## Ag2Al2Y (space group I4/mmm)
r²SCAN results
lattice parameter along the a axis: 4.192 Å
c: 11.38 Å
volumetric mass density: 5.954 g/cc
mean nearest-neighbour (NN) spacing: 2.720 Å

## Cs2F6GaK (space group Fm-3m)
r²SCAN results
lattice parameter along the a axis: 8.978 Å
volumetric mass density: 4.485 g/cc
mean nearest-neighbour (NN) spacing: 2.235 Å

## PSb (space group C2/m), at 0.5 gigapascals
r²SCAN results
lattice parameter along the a axis: 11.73 Å
unit-cell edge length b: 3.191 Å
c: 6.109 Å
volumetric mass density: 4.642 g/cc
mean nearest-neighbour (NN) spacing: 2.386 Å
shortest P–neighbor distance in the first coordination shell: 2.201 Å

## perovskite O3RuY
r²SCAN results
lattice parameter along the a axis: 5.856 Å
unit-cell edge length b: 7.553 Å
c: 5.180 Å
volumetric mass density: 6.899 g/cc
mean nearest-neighbour (NN) spacing: 2.082 Å
experimental value: a = 5.825, b = 7.554, c = 5.209 Å (300 K, synchrotron X-ray powder refinement, on the paper's own axes)

## S2Ta (space group R-3m)
r2SCAN+D3(BJ) results
lattice parameter along the a axis: 3.363 Å
c: 18.12 Å
volumetric mass density: 6.878 g/cc
mean nearest-neighbour (NN) spacing: 2.465 Å
shortest S–neighbor distance in the first coordination shell: 2.465 Å
maximum distance from S to its first-shell neighbors: 2.465 Å
experimental value: S2Ta (hexagonal, P63/mmc): density 6.86 g/cm³

## Al2As2In3P3 (space group R3m), at 2 gigapascals
r²SCAN results
lattice parameter along the a axis: 4.069 Å
c: 50.03 Å
volumetric mass density: 4.452 g/cc
mean nearest-neighbour (NN) spacing: 2.462 Å
shortest P–neighbor distance in the first coordination shell: 2.339 Å
maximum distance from P to its first-shell neighbors: 2.547 Å

## Cu2S4SiSr (space group P-42c), at 3 gigapascals
HSE06 results
lattice parameter along the a axis: 5.379 Å
c: 11.41 Å
volumetric mass density: 3.732 g/cc
mean nearest-neighbour (NN) spacing: 2.265 Å
shortest Sr–neighbor distance in the first coordination shell: 2.763 Å
maximum distance from Sr to its first-shell neighbors: 2.763 Å
experimental value: Cu2S4SiSr (phase not stated) at ambient pressure: density 3.825 g/cm³ (X-ray density, trigonal)

## HfMo4O16Zr (space group C2)
r²SCAN results
lattice parameter along the a axis: 11.50 Å
unit-cell edge length b: 7.858 Å
c: 7.455 Å
volumetric mass density: 5.305 g/cc
mean nearest-neighbour (NN) spacing: 1.829 Å
conventional unit cell angle β: 122.3 deg

## AgCo4 (space group I4/m), (001) biaxial strain, ε = +1.5%
GGA-PBEsol results
lattice parameter along the a axis: 5.758 Å
c: 3.540 Å
volumetric mass density: 9.723 g/cc
mean nearest-neighbour (NN) spacing: 2.441 Å
shortest Ag–neighbor distance in the first coordination shell: 2.567 Å
maximum distance from Ag to its first-shell neighbors: 2.607 Å

## HfTa2Pt2S10 (space group C2/m)
r2SCAN+D3(BJ) results
lattice parameter along the a axis: 13.05 Å
unit-cell edge length b: 3.479 Å
c: 13.26 Å
volumetric mass density: 6.915 g/cc
mean nearest-neighbour (NN) spacing: 2.411 Å
conventional unit cell angle β: 93.20 deg

## HfO4V (space group C2/m)
HSE06 results
lattice parameter along the a axis: 12.65 Å
unit-cell edge length b: 3.854 Å
c: 6.618 Å
volumetric mass density: 6.319 g/cc
mean nearest-neighbour (NN) spacing: 1.876 Å
conventional unit cell angle β: 107.1 deg

## Cu2Te (space group Cmcm), (010) biaxial strain, ε = -1%
r2SCAN+D3(BJ) results
lattice parameter along the a axis: 4.032 Å
unit-cell edge length b: 14.34 Å
c: 3.922 Å
volumetric mass density: 7.461 g/cc
mean nearest-neighbour (NN) spacing: 2.500 Å
shortest Te–neighbor distance in the first coordination shell: 2.540 Å
experimental value: unstrained Cu2Te (hexagonal, P6/mmm): density 7.27 g/cm³